First-principles data

Mg₃FeO₄ (Pm3̄m, #221), pH: 7
functional: a Pourbaix diagram (r2SCAN+U, with tabulated energies of ions and oxides)
energy above the Pourbaix hull at pH = 7 and E = 0 V: 0.35 eV per atom
mole fraction of constituent elements other than O and H leached or evolved as gas at 0 V, pH 7: 100 %
volume ratio of oxygen-containing solid products to the parent phase at pH 7 and 0 V: 0.0

Tm₁₁Sb₂Te₂₀ (P2/m, #10), pH: 7
functional: a Pourbaix diagram (r2SCAN+rVV10, with tabulated energies of ions and oxides)
energy above the Pourbaix hull at pH = 7 and E = 0 V: 0.85 eV per atom
mole fraction of constituent elements other than O and H leached or evolved as gas at 0 V, pH 7: 33 %
volume ratio of oxygen-containing solid products to the parent phase at pH 7 and 0 V: 0.0